full-Heusler AlCo2Fe was studied in RPA@PBEsol (remark: doubtful: it includes the strain energy of another functional's geometry), where its enthalpy of formation equals -0.34 eV atom⁻¹. As measured, AlCo2Fe (alloy, Pm-3m) has a formation enthalpy of -90 kJ/mol (298 K, high-temperature direct synthesis calorimetry).

HgIn4SSb4 in R3m was studied in PET-OMat-S (machine-learned potential), where its enthalpy of formation equals -0.12 eV atom⁻¹.

Within DFT-PBEsol, C4TaW2Zr in C2/m (remark: doubtful: the cell's symmetry or starting geometry may have kept it from a lower structure) is found to have an enthalpy of formation of -0.37 eV atom⁻¹.

double perovskite Ca2MnO6W was studied in DFT (r2SCAN) (remark: doubtful: it includes the strain energy of another functional's geometry), where its enthalpy of formation equals -2.82 eV atom⁻¹.

Within RPA@r²SCAN, InPSn in I4mm (remark: doubtful: it includes the strain energy of another functional's geometry) is found to have an enthalpy of formation of 0.15 eV atom⁻¹.

Within DFT-PBEsol, MnNa2O4Sc in P2/m is found to have an enthalpy of formation of -2.30 eV atom⁻¹.

In6Al2N3As5 in R3m was studied in DFT-PBEsol, where its enthalpy of formation equals -0.03 eV atom⁻¹.

Within hybrid DFT (HSE06), Al2O6PbZr in R32 is found to have an enthalpy of formation of -2.60 eV atom⁻¹.

Within BEEF-vdW, AsCuZr3 in Cmcm is found to have an enthalpy of formation of -0.39 eV atom⁻¹.

Ag2CdSSe3Sn in Amm2 was studied in MS0 (remark: doubtful: it includes the strain energy of another functional's geometry), where its enthalpy of formation equals -0.27 eV atom⁻¹.

AlBGaSb3 in Cm was studied in SCAN, where its enthalpy of formation equals 0.09 eV atom⁻¹.

Within DFT (r2SCAN), Li2HgSnS2Se2 in Fmm2 is found to have an enthalpy of formation of -0.84 eV atom⁻¹.